Simulation summary

rock salt BaS (ε$_{biax}$ = +0.5% in the (001) plane) was studied in PBEsol, where its m$_{h}$* (harmonic average over directions) equals 0.550 m0, its Voigt–Reuss–Hill shear modulus equals 25.71 GPa, its Young's modulus (Voigt–Reuss–Hill average) equals 64.76 GPa, its strain energy equals 0.482 meV atom⁻¹ and its half-trace of the in-plane stress tensor (compression negative) equals 0.561 GPa. Within PBEsol, rutile GeO$_{2}$ is found to have a m$_{h}$* (harmonic average over directions) of 1.270 m0, a Voigt–Reuss–Hill shear modulus of 131.1 GPa, a Young's modulus (Voigt–Reuss–Hill average) of 330.2 GPa, a C11 of 289.3 GPa and a C12 of 172.1 GPa. Measurements on it find a shear modulus of 150 GPa (tetragonal, isotropic average), a Young's modulus of 378 GPa (tetragonal, isotropic average), a C11 of 337.2 GPa (single crystal, ultrasonics) and a C12 of 188.2 GPa (single crystal, ultrasonics). Mg2SiO4 (space group Fd-3m) was studied in RPBE (remark: doubtful), where its m$_{h}$* (harmonic average over directions) equals 3.889 m0. Within r2SCAN, wurtzite ZnS (ε$_{biax}$ = -3% in the (0001) plane) is found to have a m$_{h}$* (harmonic average over directions) of 0.479 m0, a strain energy of 18.92 meV atom⁻¹ and a half-trace of the in-plane stress tensor (compression negative) of -5.133 GPa. In the lab, unstrained ZnS (P63mc) shows a hole mass of 0.49 m_e (in the basal plane, top). antifluorite Li$_{2}$Se (ε$_{biax}$ = +1% in the (001) plane) was studied in PBEsol, where its m$_{h}$* (harmonic average over directions) equals 0.562 m0, its Voigt–Reuss–Hill shear modulus equals 26.30 GPa, its Young's modulus (Voigt–Reuss–Hill average) equals 62.43 GPa, its strain energy equals 0.802 meV atom⁻¹ and its half-trace of the in-plane stress tensor (compression negative) equals 0.753 GPa. hexagonal K$_{3}$Sb was studied in r2SCAN (remark: doubtful), where its m$_{h}$* (harmonic average over directions) equals 1.500 m0. Within vdW-DF-cx, layered LiNbO$_{2}$ (external pressure of 16 GPa) is found to have a m$_{h}$* (harmonic average over directions) of 0.611 m0. rutile SnO$_{2}$ (space group P4$_{2}$/mnm) (biaxially strained by -1.5% in the (001) plane, cell otherwise fixed) was studied in PBE, where its m$_{h}$* (harmonic average over directions) equals 1.443 m0. Within LAK, InAl$_{2}$P$_{3}$ (space group P3m1) is found to have a m$_{h}$* (harmonic average over directions) of 0.369 m0. Within PBE, CdTe (uniaxially strained by -1% along [111]) is found to have a m$_{h}$* (harmonic average over directions) of 0.159 m0. Measurements on unstrained CdTe (F-43m) find a hole mass of 0.63 m_e. PbFI (space group P4/nmm) was studied in GLLB-SC, where its m$_{h}$* (harmonic average over directions) equals 1.055 m0. Within PBE+D4, MgZn$_{2}$SSe$_{2}$ (space group I$\bar{4}$m2) is found to have a m$_{h}$* (harmonic average over directions) of 0.342 m0.